rev-vdW-DF2 predicts that ZrTiGe2 [R-3m] (-0.8% uniaxial strain along [0001]) has a volume per atom of 19.0 Å3/atom.
rigid-ion Morse (force field) gives Sn2GeSiO8 [Cmmm] a volume per atom of 10.4 Å3/atom.
PBE predicts that cubic aluminium nitride [F-43m] has a volume per atom of 10.7 Å3/atom. In the lab, AlN (P63mc) shows a volume of 10.43 Å³/atom (diffraction).
PBEsol predicts that TlYBr4 [Cmmm] (uniaxial strain ∥ [001]: +0.75%) has a volume per atom of 37.7 Å3/atom.
LDA predicts that CoAu2PtSi4 [Pm] has a volume per atom of 14.7 Å3/atom.
PBEsol predicts that Pd3Na [I4/mmm] has a volume per atom of 15.4 Å3/atom.
MACE-MPA-0 (machine-learned potential) gives Si3C2Ge [P3m1] (at 5 GPa) a volume per atom of 12.8 Å3/atom.
MACE-MPA-0+D3(BJ) (machine-learned potential) gives Mo2Se3Te [Pmm2] ((010)-plane biaxial strain: -1.5%) a volume per atom of 21.0 Å3/atom.
PBE predicts that Bi2Cd2AuAg [R3m] ((0001)-plane biaxial strain: -1%) has a volume per atom of 26.3 Å3/atom.
r2SCAN+rVV10 predicts that double perovskite ReSr2LiO6 [Fm-3m] has a volume per atom of 11.9 Å3/atom.
PBEsol gives Sc2PbSnO6 [P4/mmm] a volume per atom of 14.0 Å3/atom.
GFN1-xTB (tight binding) gives Ga4P2AsSb [Amm2] (uniaxial strain ∥ [100]: -1.5%) a volume per atom of 24.2 Å3/atom.
rSCAN gives magnesium telluride [F-43m] a volume per atom of 33.7 Å3/atom. Measurements on MgTe (P63mc) find a volume of 33.00 Å³/atom (diffraction).
r2SCAN predicts that MoHfN2 [P-3m1] has a volume per atom of 10.9 Å3/atom.
MACE-MPA-0 (machine-learned potential) predicts that Mo7WN8 [P3m1] has a volume per atom of 9.9 Å3/atom.
SevenNet-0 (machine-learned potential) gives ZrCe [R-3m] a volume per atom of 25.1 Å3/atom.
PET-MAD-S 1.6+D3(BJ) (machine-learned potential) gives BiAsSe2Te [R3m] a volume per atom of 27.5 Å3/atom.
PBE gives NbMoO4 [I-4m2] a volume per atom of 13.1 Å3/atom.
SevenNet-0 (machine-learned potential) predicts that CuYAs2 [P4/nmm] has a volume per atom of 19.0 Å3/atom. Experimentally, it has a volume of 18.67 Å³/atom (293 K, diffraction).
PBEsol gives Al6P5As [Cm] a volume per atom of 20.9 Å3/atom.
PBE gives antifluorite dimagnesium plumbide a volume per atom of 27.5 Å3/atom. In experiments on it, the volume is 26.62 Å³/atom (diffraction).
PBE predicts that Ge2Si [P3m1] has a volume per atom of 22.5 Å3/atom.
GFN1-xTB (tight binding) predicts that Ti7C3N4 [I4mm] (under 3 GPa pressure) has a volume per atom of 9.4 Å3/atom.
PBEsol gives GaAlN2 [Pmc21] (-3% uniaxial strain along [010]) a volume per atom of 10.8 Å3/atom.
r2SCAN+rVV10 predicts that TaMoSe4 [P-6m2] has a volume per atom of 21.6 Å3/atom.
SevenNet-l3i5 (machine-learned potential) predicts that Hf2SrCaO6 [Amm2] has a volume per atom of 14.1 Å3/atom.
PBEsol gives Na2LaYO4 [C2/m] a volume per atom of 14.9 Å3/atom.
PBE+U gives Al10Os3Eu2 [P4/mbm] a volume per atom of 17.7 Å3/atom.
PBE gives Sn2Si3C5 [Cm] (uniaxial strain ∥ [010]: -1.2%) a volume per atom of 12.5 Å3/atom.
LAK predicts that γ-trisilicon tetranitride has a volume per atom of 8.3 Å3/atom. In experiments on Si3N4 (P63/m), the volume is 10.42 Å³/atom (diffraction).
PET-OMat-S (machine-learned potential) predicts that TiZrHf2N4 [P2/m] ((001)-plane biaxial strain: +2%) has a volume per atom of 11.6 Å3/atom.
MACE-MPA-0 (machine-learned potential) gives ZnHgSe2 [P3m1] ((10-10)-plane biaxial strain: +1.6%) a volume per atom of 27.6 Å3/atom.